Q: What does MACE-MPA-0 (machine-learned potential) give for orthorhombic HgSnMgO3 [No. 25] (external pressure of 12 GPa)?
A: The average volume per atom is 12.8 Å³/atom.

Measurements on unstrained ZnSiO3 (C2/c) find a volume of 11.05 Å³/atom (diffraction).
Task: estimate the PBEsol result for rhombohedral ZnSiO3 (zinc metasilicate) [No. 155] (-3% axial strain in the [0001] direction).
Answer: average volume per atom 8.8 Å³/atom

Task: estimate the PBE result for orthorhombic TaNbSb2 [No. 44].
Answer: average volume per atom 21.7 Å³/atom

Measurements on LuTaO4 (P2/c) find a volume of 11.92 Å³/atom (diffraction).
Q: What does MACE-MPA-0 (machine-learned potential) give for monoclinic LuTaO4 (lutetium tantalate) [No. 13]?
A: The average volume per atom is 12.6 Å³/atom.